Simulation summary

| crystal | space group | method | density of states at the Fermi energy [per eV per atom] | band value of the electronic specific heat coefficient [mJ/(mol K²)] | lab value |
|---|---|---|---|---|---|
| monoclinic Ba₄AgAu | C2/c | r2SCAN+rVV10 | 0.84 | 11.82 | - |
| KBa2O | Cmme | r2SCAN+rVV10 | 0.55 | 5.20 | - |
| monoclinic Cs₃BaCe₂S₆ | C2/m | r2SCAN+rVV10 | 0.90 | 25.6 | - |
| monoclinic Sr₄IrGe | C2/c | r2SCAN | 0.29 | 4.08 | - |
| Sr2CuAl | Amm2 | r2SCAN | 0.47 | 4.40 | - |
| tetragonal SrCa₂Al | P4/mmm | r2SCAN | 0.30 | 2.80 | - |
| Gd2Co7-type Y₂Ni₇ | - | r2SCAN | 0.76 | 16.20 | Sommerfeld coefficient = 52.29 mJ/(mol K²) (at low temperatures, by calorimetry, on a polycrystal) |
| hexagonal Ca₂La₃Sn₃ | P6₃/mcm | r2SCAN | 0.11 | 2.08 | - |
| monoclinic Ba₆RhS₂Br₃ | C2/m | r2SCAN+rVV10 | 0.52 | 14.6 | - |